compound & symmetry & functional & average volume per atom [Å³/atom] & measured \\
\hline
C2H8N6NiS2 & P21/c & r2SCAN+rVV10 & 9.7 & volume 10.35 Å³/atom (293 K, diffraction) \\
Ti2VTe4 & Cm & r2SCAN meta-GGA & 25.2 & - \\
HfV5Ga6 & Cmmm & r2SCAN meta-GGA & 15.0 & - \\
Ra4CoRe2O12 & R-3m & r2SCAN+U & 14.6 & - \\
MnCo5Pt6 & P2/m & r2SCAN meta-GGA & 13.7 & - \\
Ca3Ga2Ge4 & C2/m & r2SCAN meta-GGA & 22.2 & - \\
Rb3Na(TeO3)2 & P-3m1 & r2SCAN meta-GGA & 20.8 & - \\
NbSi & Pnma & r2SCAN meta-GGA & 15.4 & - \\
Ag3HfBr8 & C222 & r2SCAN+rVV10 & 28.4 & - \\
In5Sn2Bi & Pbam & r2SCAN meta-GGA & 29.0 & - \\
Co2NiGa3 & P-3m1 & r2SCAN meta-GGA & 11.9 & - \\
ScCoRuSi & F-43m & r2SCAN meta-GGA & 13.1 & - \\
MgMnV4O12 & C2 & r2SCAN+U & 13.8 & - \\
Na4Ba3As4 & Immm & r2SCAN+rVV10 & 27.5 & - \\
Ba2Rh & C2/m & r2SCAN+rVV10 & 38.5 & - \\
Sc6PtCu2 & Immm & r2SCAN meta-GGA & 19.7 & - \\